DFT results

Task: estimate the PBEsol result for Mn2SnS4 (Cmmm, No. 65) (-2.4% biaxial strain in the (001) plane).
Answer: theoretical band gap 0.00 eV

Q: What does HSE06@PBE give for AlGaO3 (R3c, No. 161) (+2% biaxial strain in the (11-20) plane, other dimensions held)?
A: The theoretical smallest direct gap is 5.285 eV.
When AlGaO3 (alloy, R-3c) is measured, the band gap is 6.45 eV (film, XPS energy-loss onset).

Q: What does PBE0 give for diamond-cubic germanium (Fd-3m, No. 227)?
A: The theoretical smallest direct gap is 0.763 eV.

Task: estimate the GFN1-xTB (tight binding) result for WMoS2Se2 (P3m1) (at 1.5 GPa).
Answer: hole mass (harmonic mean over directions) 0.608 m_e

Q: What does rev-vdW-DF2 give for ZrTiSi2 (Pmn2_1, No. 31) (+0.5% biaxial strain in the (001) plane)?
A: The density of states within about 0.2 eV of the Fermi level is 0.289 states/eV per atom.

Task: estimate the PBE+SOC result for InAs (Immm).
Answer: density of states within about 0.4 eV of the Fermi level 0.501 states/eV per atom

Q: What does LDA give for La2ScFeO6 (P4/mmm, No. 123) (at 9 GPa)?
A: The density of states within about 0.2 eV of the Fermi level is 0.382 states/eV per atom, the spin polarisation near the Fermi level is -78.68 % and the largest spin moment on one atom is 1.937 μB.

Task: estimate the PBE result for a sheet of ZrSSe (remark: doubtful).
Answer: electron affinity 5.58 eV

Task: estimate the SCAN result for A15 V3Pb (-0.8% uniaxial strain along [111]).
Answer: theoretical band gap 0.00 eV
In experiments on unstrained V3Pb (A15, Pm-3n), the band gap is 0 eV (a metal, no gap).

Task: estimate the rVV10 result for MoPtSe4 (P-6m2, No. 187).
Answer: theoretical band gap 0.00 eV

Task: estimate the PBEsol result for tetragonal copper(I) tetraiodomercurate(II) (+2.4% biaxial strain in the (100) plane).
Answer: mean electron mass 0.15 m_e

Task: estimate the PBEsol result for a two-dimensional structure of tantalum diselenide.
Answer: lowest optical phonon at the zone centre (negative if imaginary) 154.9 cm⁻¹